DFT results

compound & space group & case & theory & remark & result & experimental value \\
\hline
A15 CoV3 & - & - & HSE06 & - & cell volume per atom 12 Å³ per atom & - \\
Sn3Cd5Se8 & #166 & - & GGA-PBEsol & - & lowest q = 0 optical phonon frequency ν_opt (minus sign if imaginary) 40.11 cm⁻¹ & - \\
Ga5N2As3 & R3m & - & HISS & - & cell volume per atom 18 Å³ per atom & - \\
Zn3PBrI2 & #6 & - & GGA-PBEsol & - & total (electronic + ionic) dielectric constant 9 & - \\
SnTiScN & #164 & - & r2SCAN-L & - & density of states within about 0.2 eV of the Fermi energy 0.509 states/eV per atom & - \\
Ti3Si4C7 & #160 & biaxially strained by -2% in the (10-10) plane & r²SCAN & - & theoretical band gap 1.0 eV & - \\
LaHgAsO & P4/nmm & - & r²SCAN & - & hole effective mass (harmonic mean over directions) 0.301 m_0 & - \\
SnSiO4 & Pnc2 & - & r²SCAN & - & E_form -2.2 eV/atom & - \\
MoTa5 & #65 & - & MACE-MPA-0 (machine-learned potential) & - & isotropic shear modulus μ (Hill approximation) 45.98 GPa; E_Hill 129.0 GPa; Γ-point frequency of the computational cell's topmost phonon branch 170.7 cm⁻¹; Poisson's ratio (Hill) 0.403; longitudinal wave speed cL in a polycrystal 4.253 km/s; transverse wave speed cT in a polycrystalline solid 1.716 km/s & - \\
ordered TiSi0.25Ge0.75 & #8 & - & GGA-PBEsol & - & B0 142 GPa & - \\
Ru3V5 & #65 & - & PET-OMat-S (machine-learned potential) & - & cell volume per atom 13 Å³ per atom & - \\
antifluorite lithia & - & uniaxial strain ε = +3% along [001] & BLYP & - & lowest q = 0 optical phonon frequency ν_opt (minus sign if imaginary) 391.8 cm⁻¹; relative permittivity εr (electronic contribution, averaged over directions) 2.775; zero-frequency electronic refractive index (directional average) 1.666; Δn (ne − no) -0.001 & unstrained Li2O (Fm-3m): electronic permittivity 2.68 (infrared reflectivity), refractive index 1.644 (at 589 nm, handbook value) \\
WTiC & P-3m1 & - & GGA-PBEsol & - & density of states within about 0.2 eV of the Fermi energy 0.596 states/eV per atom; elastic stiffness c11 466.8 GPa; elastic stiffness c12 120.8 GPa; elastic stiffness c13 124.0 GPa; elastic stiffness c33 393.6 GPa; elastic stiffness c44 15.43 GPa & - \\
Ga2Co2La & #139 & - & GGA-PBEsol & without LO-TO splitting & highest-frequency Γ mode without LO–TO splitting 286 cm⁻¹ & - \\
AlIn2Cu3O6 & #12 & - & GGA-PBEsol & doubtful & total (electronic + ionic) dielectric constant 9 & - \\
BeK4As2 & #166 & - & DD-PBE0+SOC & - & theoretical band gap 2.1 eV & - \\
trinickel silicide & #221 & under +2.25% shear between [110] and [001] & GFN1-xTB (tight binding) & - & strain energy per atom 0.439 meV atom⁻¹; shear stress τ 0.460 GPa & - \\
Au2YMg & #123 & - & HSEsol & - & density of states within about 0.4 eV of the Fermi energy 0.409 states/eV per atom & - \\
GaZr4Hf & #123 & - & GGA-PBEsol & - & B0 105 GPa & - \\
Mg3InSc4Ni2 & Amm2 & - & r²SCAN & doubtful: the cell and its end members may not have kept one structure & energy of mixing ΔE_mix (reference states: Mg2Sc2Ni and In2Sc2Ni, both in space group I4/mmm) -56.75 meV atom⁻¹ & - \\
AuLaSrSTe2 & #63 & biaxially strained by +1.6% in the (001) plane & r2SCAN+rVV10 & - & cell volume per atom 29 Å³ per atom & - \\
barium zinc tungstate & #225 & - & LDA & - & theoretical band gap 3.0 eV & - \\
AlPt2MgCd & #119 & - & SevenNet-0 (machine-learned potential) & - & E_form -0.5 eV/atom & - \\
ZnNaP & #194 & - & TASK & - & hole effective mass (harmonic mean over directions) 0.268 m_0 & - \\